WC run on Cu2Zn (Cmcm), (001) surface plane, t_film = 9.2 Å (remark: doubtful) finished: electronic DOS in a window of about ±0.2 eV centered on the Fermi energy = 0.292 states/eV per atom
PET-OMat-S (machine-learned potential) run on PtNiGeSi (Pmn21) finished: bulk modulus B = 149 GPa
PET-OMat-S (machine-learned potential) run on Ca2Au2Pb (P4/mbm), (100) surface plane, t_film = 11.9 Å finished: surface energy γ = 0.69 J m⁻²
HSE06@PBE run on SnSi5 (P3m1), (11-20) surface plane, 4.0 Å thick hydrogen-passivated film finished: E_vac − E_VBM = 5.46 eV
optB86b-vdW run on cubic strontium disilicide, (001) surface plane, t_film = 8.1 Å (remark: doubtful) finished: E_vac − E_F = 3.64 eV
DFT-PBE run on R-phase BFO, neutral O monovacancy, 30-atom simulation cell, with respect to the elemental phases finished: E_form = 3.22 eV
DFT-PBE run on YBi3O4Cl4, atomically thin sheet (remark: doubtful) finished: E_vac − E_VBM = 7.14 eV
DFT-PBEsol run on CoPd (Pmmn), (100) surface plane, t_film = 4.0 Å finished: electronic DOS in a window of about ±0.2 eV centered on the Fermi energy = 1.258 states/eV per atom, spin polarization near the Fermi level = -72.95 %, maximum local spin moment = 2.062 Bohr magnetons
DFT-PBEsol run on GaAl3O6 (R3), Er substituting for Al (site 3 of 3), 1 in 12 finished: total spin moment per cell = 3 Bohr magnetons, maximum local spin moment = 2.875 Bohr magnetons
SCAN run on magnesium dicarbide (I4/mmm), (001) surface plane, t_film = 14.1 Å finished: calculated band gap = 2.49 eV
MACE-MPA-0 (machine-learned potential) run on RbNa2BO3 (Pmmn) finished: average volume per atom = 14.3 Å3/atom [lab value: volume 13.81 Å³/atom (diffraction)]
MACE-MPA-0 (machine-learned potential) run on ordered ZnSe0.25S0.75 (P-43m) finished: average volume per atom = 21.1 Å3/atom